DFT results

Formula & Space group & Method & Mean atomic volume [Å³ per atom] & experiment \\
\hline
Zr$_3$Fe$_2$Cu & P4/mmm & r²SCAN & 16.2 & - \\
Ni$_3$AuSn$_2$Sb & P1 & HISS & 16.9 & - \\
Cs$_2$CuBrCl$_6$ & I4/mmm & MACE-MPA-0 (machine-learned potential) & 33.3 & - \\
HfTiTa2Ge2 & I4mm & GGA-PBEsol & 17.3 & - \\
La2PbI2 & C2/m & r²SCAN+D3(BJ) & 40.5 & - \\
HgO & C2 & r²SCAN+D3(BJ) & 16.2 & HgO (Imm2): volume 16.13 Å³/atom (diffraction) \\
Pd$_3$Cu & P6$_3$/mmc & PET-MAD-S 1.6 (machine-learned potential) & 14.2 & - \\
SnAsSe$_3$ & R3m & r²SCAN+D3(BJ) & 24.3 & - \\
Ti$_4$N$_4$SO & Cm & GGA-PBEsol & 16.6 & - \\
AcScTeO6 & P312 & MACE-MPA-0 (machine-learned potential) & 15.1 & - \\
Pd2Si5GeP4 & P1 & PET-MAD-S 1.6 (machine-learned potential) & 17.4 & - \\
MgLaAu2Zn2 & P-3m1 & PET-MAD-S 1.6 (machine-learned potential) & 20.3 & - \\